At the PBE0 level, Ba2ZnSi2O7 [C2/c] shows a cell volume per atom of 15.0 Å³ per atom. Experiment gives it a volume of 14.81 Å³/atom (293 K, diffraction).

According to r²SCAN's gap plus its shift to 300 K, by r²SCAN's harmonic phonons, and in part a learned potential's expansion of a structure that it relaxed and DFT didn't, CdIn$_{2}$S$_{4}$ (cadmium indium sulfide) [Fd$\bar{3}$m] (r2SCAN-optimized structure) has a calculated E$_{gap}$ of 1.48 eV. Experimentally, it has a band gap of 2.3 eV (thiospinel, powder, UV-vis/NIR diffuse reflectance).

At the r²SCAN0 level, Bi12GeO20 [I23] shows a calculated lowest direct bandgap of 5.08 eV.

At the revPBE+D3 level, A15 V3Sn [Pm-3n] shows a local spin moment on V of 0.00 μ_B.

At the MS2 level, Heusler Ni$_{2}$ZrSn shows a cell volume per atom of 15.4 Å³ per atom. As measured, it has a volume of 15.38 Å³/atom (diffraction).

At the HSE06 level, cubic hafnium(IV) nitride shows a calculated lowest direct bandgap of 1.95 eV. Measurements on it find a band gap of 1.8 eV (at an unstated temperature, by x-ray absorption and emission).

According to HSEsol, LaRh [Cmcm] has a cell volume per atom of 22.7 Å³ per atom.

According to vdW-DF2, CeB4 [P4/mbm] has a cell volume per atom of 11.0 Å³ per atom. Experiment gives it a volume of 10.64 Å³/atom (diffraction).

At the PBE+D3 level, orthorhombic zinc monoarsenide shows a cell volume per atom of 19.1 Å³ per atom. Experiment gives it a volume of 19.46 Å³/atom (100 K, diffraction).

According to optB86b-vdW, ferrite (iron) has a magnetization M of 2.16 μ_B/atom. Experiment gives it a saturation moment per atom of 2.2 μB (bcc).

According to LC-ωPBE, K2ZnSn2Se6 [P4/ncc] (on the r2SCAN+rVV10 structure) has a calculated E$_{gap}$ of 7.26 eV. As measured, K2ZnSn2Se6 (tetragonal) has a band gap of 1.71 eV.

At the rVV10 level, SrCrO$_{4}$ (strontium chromate) [P2$_{1}$/c] shows a formation energy per atom of -2.60 eV/atom. As measured, it has a formation enthalpy of -1435 kJ/mol (monoclinic).